DFT results

GaCr₄Te₈ (F4̄3m, cubic) by r2SCAN+rVV10 -> magnetic moment at the Ga site 0.03 Bohr magnetons, magnetic moment at the Cr site 3.09 Bohr magnetons
Tl₂MnSb₂S₆ (C2/m, monoclinic) by r2SCAN+rVV10 -> magnetic moment at the Mn site 3.82 Bohr magnetons, magnetic moment at the Sb site -0.05 Bohr magnetons
Ba₆Mg₂In (Fmmm, orthorhombic) by r2SCAN -> magnetic moment at the In site -0.10 Bohr magnetons
CrMnCoSi (F-43m) by r2SCAN -> magnetic moment at the Cr site -2.20 Bohr magnetons, magnetic moment at the Mn site 3.22 Bohr magnetons, magnetic moment at the Co site 1.19 Bohr magnetons
CeYS2 (R-3m) by r2SCAN -> magnetic moment at the Ce site 1.04 Bohr magnetons
FeNi6Pt (P-6m2) by r2SCAN -> magnetic moment at the Fe site 3.25 Bohr magnetons, magnetic moment at the Pt site 0.38 Bohr magnetons
MnPt₅Cu₂ (I4/mmm, tetragonal) by r2SCAN -> magnetic moment at the Mn site 4.08 Bohr magnetons, magnetic moment at the Cu site 0.06 Bohr magnetons
CrFeAs (F-43m) by r2SCAN -> magnetic moment at the Cr site 3.05 Bohr magnetons, magnetic moment at the Fe site -2.31 Bohr magnetons, magnetic moment at the As site -0.05 Bohr magnetons [lab value: CrFeAs (P-62m): ordered moment = 0.89 μB (single crystal, for Cr, 2.5 K, single-crystal neutron diffraction); CrFeAs (hexagonal Fe2P type, P-62m): ordered moment = 0.1 μB (powder, for Fe, 4.2 K, Moessbauer spectroscopy)]
NiRh₆Pt₅ (Immm, orthorhombic) by r2SCAN -> magnetic moment at the Ni site 1.14 Bohr magnetons
VFe₅Al₂ (I4/mmm, tetragonal) by r2SCAN -> magnetic moment at the V site -1.32 Bohr magnetons, magnetic moment at the Al site -0.09 Bohr magnetons
Ba₈IrIn₂ (C2/m, monoclinic) by r2SCAN -> magnetic moment at the Ir site -0.07 Bohr magnetons
Rb₃Ag₂VBr₉ (P3̄m1, trigonal) by r2SCAN+U+rVV10 -> magnetic moment at the Ag site 0.16 Bohr magnetons, magnetic moment at the V site 1.90 Bohr magnetons